First-principles data

Q: What does r²SCAN give for Ir1 Pt4 (No. 87)?
A: The density of states within about 0.2 eV of the Fermi level is 1.462 states/eV per atom.

Q: What does r²SCAN give for Mo2 V3 (No. 166)?
A: The density of states within about 0.2 eV of the Fermi level is 0.813 states/eV per atom.

Q: What does WC give for L12 Mn3Ge (No. 221) (+2.4% strain along [001], no Poisson relaxation)?
A: The density of states within about 0.2 eV of the Fermi level is 1.135 states/eV per atom, the mean Fermi velocity is 1.382 10⁵ m/s, the spin polarisation near the Fermi level is -57.54 % and the largest spin moment on one atom is 2.387 μB.
In experiments on unstrained Mn3Ge (Pm-3m), the ordered moment is 0.87 μB (powder, for Mn, saturation magnetisation per Mn).

Task: estimate the GGA-PBEsol result for C2 Ta2 Ti1 (No. 71).
Answer: density of states within about 0.2 eV of the Fermi level 0.481 states/eV per atom, shear modulus (Hill average) 125.9 GPa, Young's modulus (Hill average) 320.1 GPa, Poisson's ratio (Hill average) 0.271, longitudinal speed of sound in a polycrystal 5.893 km/s and transverse speed of sound in a polycrystal 3.303 km/s

Q: What does SCAN+rVV10 give for fluorite-type CoSi2 (No. 225) (biaxially strained by +2% in the (110) plane)?
A: The density of states within about 0.2 eV of the Fermi level is 0.334 states/eV per atom, the mean Fermi velocity is 7.578 10⁵ m/s, the energy relative to the unstrained cell is 8.640 meV/atom and the mean in-plane stress, positive in tension is 5.001 GPa.

Q: What does rMS-RPBEl give for ordered Lu3Al0.5Ga0.5N (No. 225) (constrained to the Sc6AlGaN2 lattice)?
A: The density of states within about 0.2 eV of the Fermi level is 0.314 states/eV per atom.

Task: estimate the r²SCAN result for BaRh2Sn (R-3m).
Answer: density of states within about 0.2 eV of the Fermi level 0.673 states/eV per atom and mean Fermi velocity 4.519 10⁵ m/s

Task: estimate the r²SCAN result for C2 Nb1 Ta2 (No. 166).
Answer: density of states within about 0.2 eV of the Fermi level 0.300 states/eV per atom

Task: estimate the WC result for ScTaB4 (P6/mmm).
Answer: density of states within about 0.2 eV of the Fermi level 0.151 states/eV per atom

Task: estimate the DFT-LDA result for Cu1 Ru2 W1 (No. 123).
Answer: density of states within about 0.2 eV of the Fermi level 1.153 states/eV per atom and mean Fermi velocity 3.886 10⁵ m/s

Task: estimate the DFT-LDA result for Co2 Si2 Zr1 (No. 139).
Answer: density of states within about 0.2 eV of the Fermi level 0.544 states/eV per atom

Task: estimate the HSE result for IrCo2GeSi2 (P4mm).
Answer: density of states within about 0.2 eV of the Fermi level 0.332 states/eV per atom

Q: What does DFT-LDA give for Al1 Mn1 Ni1 Ru1 (No. 216)?
A: The density of states within about 0.2 eV of the Fermi level is 0.795 states/eV per atom, the mean Fermi velocity is 1.673 10⁵ m/s, the spin polarisation near the Fermi level is 52.78 % and the largest spin moment on one atom is 3.027 μB.

Task: estimate the rSCAN result for Zr3CN2 (P-3m1).
Answer: density of states within about 0.2 eV of the Fermi level 0.294 states/eV per atom

Task: estimate the BEEF-vdW result for In1 V3 (No. 223).
Answer: density of states within about 0.2 eV of the Fermi level 2.019 states/eV per atom

Q: What does HSE give for Mo2 Si1 (No. 129) (constrained to the Ti2Si lattice)?
A: The density of states within about 0.2 eV of the Fermi level is 0.521 states/eV per atom.

Q: What does HSE give for Ag1 Al1 Cu1 Zn1 (No. 216)?
A: The density of states within about 0.2 eV of the Fermi level is 0.153 states/eV per atom, the mean Fermi velocity is 17.14 10⁵ m/s, the shear modulus (Hill average) is 34.59 GPa, the Young's modulus (Hill average) is 93.64 GPa, the elastic constant C11 is 119.1 GPa and the elastic constant C12 is 100.1 GPa.

Q: What does GGA-PBEsol give for MnIrO3 (R-3) (remark: not the ground state)?
A: The density of states within about 0.2 eV of the Fermi level is 0.834 states/eV per atom and the largest spin moment on one atom is 3.514 μB.

Q: What does r²SCAN+rVV10 give for Ga1 Ni1 Pd1 Ti1 (No. 216) (constrained to the TiPdNiAl lattice)?
A: The density of states within about 0.2 eV of the Fermi level is 0.780 states/eV per atom, the mean Fermi velocity is 3.185 10⁵ m/s and the largest spin moment on one atom is 0.000 μB.

Q: What does optB88-vdW give for C1 Co2 Ru1 Sc1 (No. 123) (+2% (001) biaxial strain, out-of-plane dimension fixed)?
A: The density of states within about 0.2 eV of the Fermi level is 0.450 states/eV per atom, the spin polarisation near the Fermi level is -50.83 %, the largest spin moment on one atom is 0.560 μB, the energy relative to the unstrained cell is 14.34 meV/atom and the mean in-plane stress, positive in tension is 9.251 GPa.

Task: estimate the GGA-PBEsol result for Mo2 N4 Ru1 Ti1 (No. 164).
Answer: density of states within about 0.2 eV of the Fermi level 0.633 states/eV per atom

Task: estimate the HISS result for Rh3 Sc2 Ti1 (No. 123).
Answer: density of states within about 0.2 eV of the Fermi level 0.464 states/eV per atom

Task: estimate the DFT-LDA result for Zr2Te (P63/mmc).
Answer: density of states within about 0.2 eV of the Fermi level 0.429 states/eV per atom

Task: estimate the r²SCAN result for Ta4 W5 (No. 12) (constrained to the W5Mo4 lattice).
Answer: density of states within about 0.2 eV of the Fermi level 0.513 states/eV per atom

Task: estimate the GGA-PBEsol result for Al1 Pd1 (No. 59) (constrained to the NiAl lattice).
Answer: density of states within about 0.2 eV of the Fermi level 0.374 states/eV per atom and mean Fermi velocity 7.460 10⁵ m/s

Q: What does r²SCAN give for cubic Mn2RuSn (No. 216) (biaxially strained by -1% in the (111) plane)?
A: The density of states within about 0.2 eV of the Fermi level is 0.309 states/eV per atom, the mean Fermi velocity is 4.999 10⁵ m/s, the spin polarisation near the Fermi level is 70.97 %, the largest spin moment on one atom is 3.985 μB, the energy relative to the unstrained cell is 3.197 meV/atom and the mean in-plane stress, positive in tension is -3.340 GPa.

Q: What does DFT-LDA give for Pd1 Se3 Te3 Ti2 (No. 146) (constrained to the PdPt2Te3Se3 lattice)?
A: The density of states within about 0.2 eV of the Fermi level is 0.664 states/eV per atom.

Q: What does HSE give for Ag1 Au1 Zr2 (No. 25)?
A: The density of states within about 0.2 eV of the Fermi level is 0.703 states/eV per atom and the mean Fermi velocity is 4.527 10⁵ m/s.

Task: estimate the AM05 result for Au2 Pt1 (No. 12).
Answer: density of states within about 0.2 eV of the Fermi level 0.530 states/eV per atom

Task: estimate the SG4 result for α-FeSi2 (-2.4% (001) biaxial strain, out-of-plane dimension fixed).
Answer: density of states within about 0.2 eV of the Fermi level 0.358 states/eV per atom, mean Fermi velocity 2.842 10⁵ m/s, energy relative to the unstrained cell 21.55 meV/atom and mean in-plane stress, positive in tension -12.42 GPa

Task: estimate the r²SCAN result for CoPdAg2In (P3m1) (+2.4% biaxial strain in the (0001) plane).
Answer: density of states within about 0.2 eV of the Fermi level 0.487 states/eV per atom, spin polarisation near the Fermi level -27.00 %, largest spin moment on one atom 2.112 μB, energy relative to the unstrained cell 10.13 meV/atom and mean in-plane stress, positive in tension 3.607 GPa

Task: estimate the HISS result for N1 Zr2 (No. 58).
Answer: density of states within about 0.2 eV of the Fermi level 0.349 states/eV per atom